Computed values

Compound  Space group  Case  lab value  Theory  Remark  Result
MgCd3Te4  I-42m  -  -  DFT-HSE06  -  calculated E_g (direct) 2.01 eV
O24Sc7V9(11-3) surface  P1  -  -  r2SCAN+U  with the H2O split  H2O adsorption energy at a metal or metalloid cation site -1.89 eV; relative energy of adsorption ΔE_ad(CO) − ΔE_ad(H2O) at a surface metal or metalloid ion 1.23 eV
Cd3Sn  Pmmn  (110) surface  -  DFT-r2SCAN  -  specific surface energy 0.28 J m⁻²
OsP4Si2  Cc  -  -  DFT-r2SCAN  -  magnetic moment per atom 0.00 μB/atom
CsLa2Te5Y2(0001) surface  R-3m  another cut  -  r2SCAN+rVV10  -  specific surface energy 0.59 J m⁻²
AgAl2F8Na  P2_1/m  -  -  DFT-r2SCAN  -  magnetic moment per atom 0.00 μB/atom
Cl2Cu  Pnnm  -  -  r2SCAN+rVV10  -  K_0 26 GPa
Cs6OTe  R-3m  -  -  r2SCAN+rVV10  the magnetic order is undecided  magnetic moment per atom 0.10 μB/atom
Se5Sn2Sr  Cmcm  -  -  r2SCAN+rVV10  -  K_0 46 GPa
Sr2NF  R-3m  (10-14) surface  -  DFT-r2SCAN  about 0.6 eV more on a face of like energy  semilocal IP 2.62 eV; semilocal EA 0.66 eV
GePt3(112) surface  I4/mcm  -  -  DFT-r2SCAN  -  specific surface energy 1.52 J m⁻²
NiSi3  R-3m  -  -  DFT-r2SCAN  -  mass per unit volume 3.77 g/cm³; ΔE vs. competing phases 59 meV atom⁻¹; atomization energy per atom 4.87 eV/atom; Fermi-level density of states 0.18 per eV per atom
Al2Ge3Mg3P8  P-4  -  -  DFT-r2SCAN  -  atomic volume 21.6 Å^3/atom
In2S  P6_3/mmc  -  -  DFT-r2SCAN  -  magnetic moment per atom 0.00 μB/atom
B2Fe2Ga  I4_1/amd  -  -  DFT-r2SCAN  -  magnetic moment per atom 0.60 μB/atom
BeSe  Pmmn  -  -  DFT-r2SCAN  -  atomic volume 17.6 Å^3/atom
BiGaS3  Pcca  -  -  r2SCAN+rVV10  -  atomic volume 24.3 Å^3/atom
AuNa  P2_13  -  -  DFT-r2SCAN  -  calculated band gap 0.00 eV
La2Te3  Fddd  -  La2Te3 (I-43d): cohesive energy 4.76 eV per atom (heats of formation); La2Te3 (Th3P4-defect structure, I-43d): density 6.6 g/cm³  r2SCAN+rVV10  -  mass per unit volume 5.36 g/cm³; ΔE vs. competing phases 98 meV atom⁻¹; atomization energy per atom 4.98 eV/atom
GaInO6Te  P321  -  -  DFT-r2SCAN  -  shear modulus 82 GPa; Young's modulus E 214 GPa
2H-BaMnO3  P6_3/mmc  -  -  DFT-r2SCAN  -  shear modulus 29 GPa; Young's modulus E 78 GPa
D022 NbPd3  I4/mmm  -  -  r2SCAN+rVV10  -  K_0 226 GPa
ZnCl2  P-3m1  -  ZnCl2 (P21/c): volume 25.10 Å³/atom (diffraction)  HSE06+D3  -  atomic volume 20.7 Å^3/atom
AgIn31S32Sn8  R3  -  -  HSEsol  -  atomic volume 26.3 Å^3/atom